First-principles data

We ran PBEsol+D3(BJ) on wurtzite cadmium telluride in #186 and found that its volume is 33.2 Å³/atom. In the lab, CdTe (F-43m) shows a volume of 34.01 Å³/atom (diffraction). When lanthanum oxytelluride in #139 is calculated with DD-RSH-CAM, the theoretical smallest direct gap is 3.268 eV. We ran r2SCAN on TlAu2Sb in #6 and found that its mean distance from the Tl site to its 6 nearest neighbours is 2.931 Å. When CdRh2Zn in Fm-3m is calculated with LDA, the volume is 14.2 Å³/atom. We ran r2SCAN on Ti3Pt2PdGa2Al in Amm2 and found that its volume is 15.5 Å³/atom. We ran MACE-MPA-0 (machine-learned potential) on TaNbMo8 in Cmmm (+2% biaxial strain in the (001) plane) and found that its energy relative to the unstrained cell is 15.57 meV/atom and its mean in-plane stress, positive in tension is 7.459 GPa. When Sc2MnAuC in #123 is calculated with PBEsol+SOC (remark: not the ground state), the density of states within about 0.2 eV of the Fermi level is 0.712 states/eV per atom, the largest spin moment on one atom is 2.652 μB and the largest orbital moment on one atom, in size is 0.036 μB. When ordered Sn0.6Si0.4 in #160 is calculated with HISS, the theoretical band gap is 0.52 eV. When K2TaRuO6 in #225 is calculated with PBEsol (remark: not the ground state), the density of states within about 0.2 eV of the Fermi level is 0.445 states/eV per atom, the spin polarisation near the Fermi level is 22.29 % and the largest spin moment on one atom is 0.829 μB. When Cd5SSeTe3 in Cm is calculated with LDA (remark: doubtful: it includes the strain energy of another functional's geometry), the formation energy is -0.42 eV/atom. When Mg2AlTaO6 in #225 is calculated with PBEsol, the theoretical smallest direct gap is 1.650 eV. When Pb3CdS2Se2 in R3m (+1.2% shear strain between [11-20] and [1-100]) is calculated with DD-r²SCANH, the theoretical smallest direct gap is 1.121 eV. When Na2MgSnSe4 in #82 (pressurized to 0.5 GPa) is calculated with HSE06, the theoretical band gap is 2.68 eV. When Nb4N2SnS in #187 (lattice parameters set to Nb4B2SnS values) is calculated with MS2, the density of states within about 0.2 eV of the Fermi level is 0.751 states/eV per atom. We ran PBEsol on CaMgAl4 in #216 (remark: without LO-TO splitting) and found that its highest zone-center phonon frequency is 387 cm-1. We ran PBEsol on ordered PdAl0.5In1.5 in #224 and found that its density of states within about 0.4 eV of the Fermi level is 0.395 states/eV per atom, its highest zone-centre vibration of the computed cell is 202.0 cm⁻¹ and its energy of mixing from PdAl2 and PdIn2 in the Fm-3m structure is 47.73 meV/atom.